{"compound": "TiNiGe2", "space_group": "Pmn2_1, no. 31", "system": "(001)-plane biaxial strain: -1.5%", "method": "r2SCAN", "atomic volume [Å3/atom]": 14.4}
{"compound": "NaCuO", "space_group": "I4/mmm, no. 139", "system": "-3.6% equibiaxial strain in (001), other strain components zero", "method": "PBE", "computed band gap Eg [eV]": 1.34}
{"compound": "HfWN2", "space_group": "P-6m2, no. 187", "system": "(0001)-plane biaxial strain: +1.2%", "method": "SevenNet-0 (machine-learned potential)", "atomic volume [Å3/atom]": 10.5}
{"compound": "TiGe", "space_group": "F-43m", "method": "PET-OMAD-S (machine-learned potential)", "E_form [eV/atom]": 0.47}
{"compound": "Pb2TeO5", "space_group": "C2/m", "method": "SevenNet-l3i5 (machine-learned potential)", "remark": "without LO-TO splitting", "maximum zone-center phonon frequency (no LO-TO splitting) [cm-1]": 723}
{"compound": "Zn4As2S", "space_group": "P4/mmm", "method": "PBE", "a [Å]": 5.200, "lattice parameter c [Å]": 5.139, "crystal density [g/cm3]": 5.299, "mean nearest-neighbour (NN) spacing [Å]": 2.574}
{"compound": "GeSnSSe", "space_group": "R3m, no. 160", "system": "at a pressure of 8 GPa", "method": "vdW-DF-cx", "atomic volume [Å3/atom]": 21.3}
{"compound": "wurtzite GaP", "space_group": "P6_3mc, no. 186", "system": "(10-10)-plane biaxial strain: -2%", "method": "LDA", "computed minimum direct energy gap [eV]": 1.036, "experimental value": "GaP (P63mc): band gap 2.19 eV (nanostructure, film, 10 K, photoluminescence excitation)"}